compound	space group	theory	remark	result	measured
BaMn(BO3)2	R-3	DFT-HSE06	-	theoretical minimum direct band gap 3.54 eV	-
scheelite CeNbO4	-	DFT-HSE06	-	theoretical minimum direct band gap 3.36 eV	CeNbO4 (C2/c): optical gap = 3.25 eV (from a fit with excitons, not a Tauc plot, at room temperature, by diffuse reflectance, on a powder)
C6H17Cl3GeO2P2	P-1	DFT-HSE06	-	theoretical minimum direct band gap 4.67 eV; theoretical SOC-corrected band gap 4.64 eV	-
double half-Heusler Ti2FeNiSb2	I-42d	DFT-HSE06	-	theoretical minimum direct band gap 1.36 eV; theoretical SOC-corrected band gap 1.02 eV; theoretical lowest direct bandgap including spin-orbit interaction 1.34 eV	-
Tl2UPuO6	Fm-3m	DFT-HSE06	-	theoretical minimum direct band gap 2.76 eV	-
Cs2Tm2US6	C2/m	r2SCAN+rVV10	4f levels left out	theoretical minimum direct band gap 0.98 eV; theoretical SOC-corrected band gap 0.85 eV	-
FrLuMnSe3	Cmcm	DFT-HSE06	-	theoretical minimum direct band gap 3.10 eV; theoretical SOC-corrected band gap 2.99 eV	-
Mn5Fe(PO4)6	P1	DFT-HSE06	-	theoretical minimum direct band gap 2.05 eV	-
Ba2LaRuO6	R-3	GW (G0W0 from r2SCAN)	-	theoretical minimum direct band gap 2.32 eV; quasiparticle residue at the top of the valence band 0.73; Z_CBM 0.74	-
NaICl3	C2/m	DFT-HSE06	-	theoretical minimum direct band gap 2.05 eV; theoretical SOC-corrected band gap 1.83 eV; theoretical lowest direct bandgap including spin-orbit interaction 1.96 eV	-
SrZnOS	Pca2_1	DFT-HSE06	-	theoretical minimum direct band gap 3.50 eV; theoretical SOC-corrected band gap 3.49 eV	-
Mo3SCl7	Cm	DFT-HSE06	-	theoretical minimum direct band gap 2.91 eV	-
Sr3C3H2	Cmcm	DFT-HSE06	-	theoretical minimum direct band gap 1.96 eV; theoretical SOC-corrected band gap 1.54 eV	-
Rb3MgNi2F9	P-3m1	DFT-HSE06	-	theoretical minimum direct band gap 6.40 eV	-
CaNiPuS3	Cmcm	DFT-HSE06	-	theoretical minimum direct band gap 1.26 eV	-
Ti2O(PO4)2	P-1	DFT-HSE06	-	theoretical minimum direct band gap 4.81 eV; theoretical SOC-corrected band gap 4.80 eV	-
ZrO2	C2/m	DFT-HSE06	-	theoretical minimum direct band gap 6.10 eV; theoretical SOC-corrected band gap 5.67 eV	ZrO2 (monoclinic, P21/c): smallest direct gap = 5.3 eV (electron energy loss spectroscopy); ZrO2 (phase not stated): band gap = 5.8 eV (gate oxide)
RbGe2N3	Cmc2_1	DFT-HSE06	-	theoretical minimum direct band gap 2.75 eV; theoretical SOC-corrected band gap 2.75 eV	-
ordered Ba0.5Ca0.5Se	P6_3/mmc	DFT-HSE06	-	theoretical minimum direct band gap 3.36 eV; theoretical SOC-corrected band gap 2.56 eV	-
ordered Rb0.5Na0.5MgAs	P4mm	DFT-HSE06	-	theoretical minimum direct band gap 1.55 eV; theoretical SOC-corrected band gap 1.42 eV	-
Li3Ca2MoO6	C2/m	DFT-HSE06	-	theoretical minimum direct band gap 1.85 eV	-
Rb2Ce2CdSe6	C2/m	DFT-HSE06	-	theoretical minimum direct band gap 1.95 eV; theoretical SOC-corrected band gap 1.81 eV	-
Gd5As2O10I	C2/m	DFT-HSE06	-	theoretical minimum direct band gap 4.07 eV; theoretical SOC-corrected band gap 4.03 eV	-
Pb3Ti2O7	I4/mmm	DFT-HSE06	-	theoretical minimum direct band gap 3.10 eV; theoretical SOC-corrected band gap 2.62 eV; theoretical lowest direct bandgap including spin-orbit interaction 2.81 eV	-
C5H8O5Zn	P2_1/c	r2SCAN+rVV10	-	theoretical minimum direct band gap 4.78 eV	-
monoclinic wolframite-type CuWO4	P2/c	DFT-HSE06	-	theoretical minimum direct band gap 3.42 eV; theoretical SOC-corrected band gap 3.36 eV	CuWO4 (P-1): band gap = 2.3 eV
Ag2VF6	P2_1/c	DFT-HSE06	-	theoretical minimum direct band gap 3.17 eV	-
C13H21NaO4	P1	DFT-HSE06	-	theoretical minimum direct band gap 5.23 eV; theoretical SOC-corrected band gap 5.23 eV	-
K3Al2P3	P2_1/m	DFT-HSE06	-	theoretical minimum direct band gap 2.56 eV; theoretical SOC-corrected band gap 2.56 eV	-
HgInF6	P-1	DFT-HSE06	-	theoretical minimum direct band gap 1.85 eV; theoretical SOC-corrected band gap 1.74 eV	-
K2RaTa2O7	I4/mmm	DFT-HSE06	-	theoretical minimum direct band gap 3.70 eV; theoretical SOC-corrected band gap 3.23 eV; theoretical lowest direct bandgap including spin-orbit interaction 3.47 eV	-
BaBiO(BO3)	Pnma	DFT-HSE06	-	theoretical minimum direct band gap 5.13 eV; theoretical SOC-corrected band gap 4.75 eV; theoretical lowest direct bandgap including spin-orbit interaction 4.86 eV	-